## BaRh2Mg3 in P6/mmm, no. 191
DFT-r2SCAN results
electronic DOS in a window of about ±0.2 eV centered on the Fermi energy: 0.403 states/eV per atom

## Cu4Hg2SiGeS8 in Pm
DFT-HSE06 results
lowest zone-center optical phonon frequency (negative if imaginary): 36.08 cm⁻¹

## B4AsN3 in P-43m
DFT-PBEsol results
average volume per atom: 7.7 A^3/atom

## Li2SOH2 in Pmn2_1, no. 31
r2SCAN+rVV10 results
direction-averaged hole mass mh (harmonic mean): 0.904 mₑ
LiOH–LiSH mixing energy (Ama2 endmembers as reference): 26.08 meV per atom

## TiHfNiAu in P4mm
SevenNet-l3i5 (machine-learned potential) results
elastic stiffness coefficient c44: 40.23 GPa
νH: 0.365
polycrystalline longitudinal elastic wave velocity vl: 4.016 km/s
vt (polycrystal): 1.850 km/s
Debye temperature (elastic): 241.3 K

## In3GaP3As in Cm, no. 8, -1.2% (001) biaxial strain
DFT-r2SCAN results
total energy per atom referenced to zero strain: 2.704 meV per atom
direction-averaged in-plane stress σip (positive for tension): -1.464 GPa

## Al6N4PAs in P3m1, no. 156, same cell size and shape as Ga6N4PAs
DFT-r2SCAN results
electronic DOS in a window of about ±0.4 eV centered on the Fermi energy: 0.059 states/eV per atom

## MgZn7S4O4 in Cm, no. 8
r2SCAN+D4 results
electron effective mass: 0.21 mₑ

## Cd4STe3 in P3m1, no. 156
PBEsol+D3(BJ) results
computed smallest direct gap: 0.263 eV

## Y2NiZn in P4/mmm, no. 123
DFT (LDA) results
average volume per atom: 19.4 A^3/atom

## ZrCu2Ni2Ga in Imm2, no. 44, -1% (001) biaxial strain
DFT-PBEsol results
electronic DOS in a window of about ±0.2 eV centered on the Fermi energy: 0.706 states/eV per atom
total energy per atom referenced to zero strain: 1.662 meV per atom
direction-averaged in-plane stress σip (positive for tension): -2.058 GPa

## ZrNiAs in P6_3/mmc, no. 194
DFT-PBEsol results
average volume per atom: 15.6 A^3/atom

## CMo2 in P-3m1, no. 164
DFT-HSE06 results
electronic DOS in a window of about ±0.4 eV centered on the Fermi energy: 0.406 states/eV per atom
highest zone-center phonon frequency of the computed cell: 674.4 cm⁻¹

## Al2NP in Pmc2_1, no. 26, under uniaxial strain of -3% in the [010] direction
DFT-PBEsol results
computed bandgap energy: 0.67 eV

## Mg3HgSe4 in P-43m, +2.4% biaxial strain in the (111) plane, other dimensions held
DFT-HSE06 results
computed smallest direct gap: 2.068 eV

## Sn4CdSeTe4 in R3m, no. 160
DFT-r2SCAN results
volumetric mass density: 6.345 g/cm3
average nearest-neighbour interatomic distance: 3.013 Å
cell length a: 4.414 Å
unit-cell edge length c: 54.74 Å
mean Cd-site bond distance (CN = 6): 3.032 Å

## antimony selenide in P2_1/m, no. 11
DFT (LDA) results
average volume per atom: 27.8 A^3/atom
experimental value: Sb2Se3 (Pnma): volume 27.09 Å³/atom (diffraction)

## silver nitrate in R-3c, no. 167
MACE-MPA-0 (machine-learned potential) results
ΔE relative to R3c: 0.000 meV per atom

## WMoS4 in R3m, no. 160
DFT-HSE06 results
computed smallest direct gap: 1.907 eV
experimental value: WMoS4 (alloy, P63/mmc): smallest direct gap 1.92 eV (80 K, reflectance)

## TiZnNi6 in Cmmm, no. 65
DFT-r2SCAN results
remark: without LO-TO splitting
maximum zone-center phonon frequency (no LO-TO splitting): 283 cm⁻¹

## CdGa4P4Se in R3m
DFT-PBEsol results
remark: doubtful
static relative permittivity: 12.8

## V2PdN in P6_3/mmc, no. 194, same cell size and shape as Ti2PdN
DFT-r2SCAN results
electronic DOS in a window of about ±0.2 eV centered on the Fermi energy: 0.702 states/eV per atom

## CsKMgSe2 in I-4m2, no. 119
r2SCAN+rVV10 results
photon energy at which the absorption coefficient reaches 10 μm⁻¹: 3.179 eV
reflectance at 589 nm: 15.91 %
RI at 589 nm: 2.327
Im(ñ) at 589 nm: 0.008
RI at 193 nm: 1.627
Im(ñ) at 193 nm: 1.336

## PtAg2 in Cmcm, no. 63
DFT-PBEsol results
electrical resistivity at 300 K: 3.3 μΩ cm

## In2GaAlP4 in Pmm2, no. 25, same cell size and shape as In2GaAlAs4
ωB97X results
computed smallest direct gap: 5.606 eV

## Fe2NiGa in F-43m
DFT-HSE06 results
average volume per atom: 12.1 A^3/atom
experimental value: Fe2NiGa (Fm-3m): volume 12.07 Å³/atom (diffraction)

## PtZnSi in F-43m
DFT-HSE06 results
electronic DOS in a window of about ±0.2 eV centered on the Fermi energy: 0.328 states/eV per atom
average Fermi velocity: 12.04 10⁵ m/s

## Mg4La2Zn3Hg in Amm2, no. 38
PET-OMat-S (machine-learned potential) results
highest zone-center phonon frequency of the computed cell: 272.2 cm⁻¹

## Fe3Co4Ge2 in P-3m1, no. 164
DFT-r2SCAN results
formation energy per atom: -0.17 eV/atom

## GeSi3 in P2/m, no. 10, -1% (010) biaxial strain
Tersoff (force field) results
average volume per atom: 20.4 A^3/atom

## HfScB4 in P6/mmm, no. 191
DFT-HSE06 results
lowest zone-center optical phonon frequency (negative if imaginary): 225.5 cm⁻¹

## Pb2SeTe in P-6m2, no. 187
DFT-PBEsol results
average volume per atom: 38.3 A^3/atom